{"formula": "ZrSi2O6", "sg": "C2", "case": "+2% uniaxial strain along [100], other dimensions held", "xc": "PET-OMAD-S (machine-learned potential)", "strain energy Es [meV atom⁻¹]": 1.551, "uniaxial normal stress (compression negative) [GPa]": 1.794}
{"formula": "Hf2GeSiO8", "sg": "P-4m2", "xc": "DFT-PBEsol", "average volume per atom [Å^3/atom]": 24.0}
{"formula": "Ba2ZrNbO6", "sg": "P4/mmm", "case": "-2% uniaxial strain along [100]", "xc": "MACE-MPA-0 (machine-learned potential)", "strain energy Es [meV atom⁻¹]": 4.865, "uniaxial normal stress (compression negative) [GPa]": -5.393}
{"formula": "Na2NbNO6", "sg": "R32", "case": "at 10 GPa", "xc": "DFT-PBEsol", "relative change in volume ΔV/V0 [%]": -21.08}
{"formula": "CrN", "sg": "P63/mmc", "xc": "DFT (LDA)", "heat of formation [eV per atom]": -0.95, "experimental value": "CrN (Fm-3m): formation enthalpy -121 kJ/mol, or -0.627 eV/atom (298 K)"}
{"formula": "SrPd2As2", "sg": "P4/nmm", "xc": "DFT-PBEsol", "average volume per atom [Å^3/atom]": 19.5}
{"formula": "Al3 Ga1 N4", "sg": "P-43m, no. 215", "xc": "DFT (LDA)", "remark": "doubtful: the result may have an error that comes from the set-up or the analysis", "electron band mass [m₀]": 0.44}
{"formula": "2H-WSe2", "case": "-0.8% biaxial strain in the (0001) plane", "xc": "HSE06@PBE", "calculated VBM–CBM gap [eV]": 1.28, "experimental value": "unstrained WSe2 (2H, P63/mmc): band gap 1.2 eV (bulk, indirect)"}
{"formula": "Se2 Ta1", "case": "two-dimensional crystal", "xc": "DFT-r2SCAN", "electron work function [eV]": 4.76}
{"formula": "In1 Li1 Te2", "sg": "P3m1, no. 156", "xc": "LAK", "heat of formation [eV per atom]": -0.73}
{"formula": "L10 FePd", "sg": "P4/mmm, no. 123", "case": "spins ferromagnetic", "xc": "SCAN", "total magnetic moment per atom [μB/atom]": 1.72, "experimental value": "Fe0.5Pd0.5 (alloy, Fm-3m): saturation moment per atom 1.604 μB"}
{"formula": "S2 W1", "case": "two-dimensional crystal", "xc": "DFT-r2SCAN", "electron work function [eV]": 5.77}
{"formula": "Mo3 Se8 W1", "sg": "Imm2, no. 44", "xc": "SevenNet-0 (machine-learned potential)", "remark": "doubtful: it includes the strain energy of another functional's geometry", "heat of formation [eV per atom]": -0.68}
{"formula": "Co1 Ni1 Ru2", "sg": "P3m1, no. 156", "xc": "PET-OMat-S (machine-learned potential)", "elastic stiffness coefficient c44 [GPa]": 97.17, "ν_VRH": 0.283, "polycrystalline longitudinal elastic wave velocity vl [km s⁻¹]": 6.024, "S-wave velocity of the polycrystalline material [km s⁻¹]": 3.312, "elastic Debye temperature θD [K]": 473.3}
{"formula": "Nb2 P3 Ta1", "sg": "Cm, no. 8", "case": "Cm order with 25% unlike pairs", "xc": "PET-OMat-S (machine-learned potential)", "average volume per atom [Å^3/atom]": 16.1}
{"formula": "Ge1 Si1", "sg": "P-3m1, no. 164", "xc": "DFT-HSE06", "calculated direct band gap [eV]": 1.394}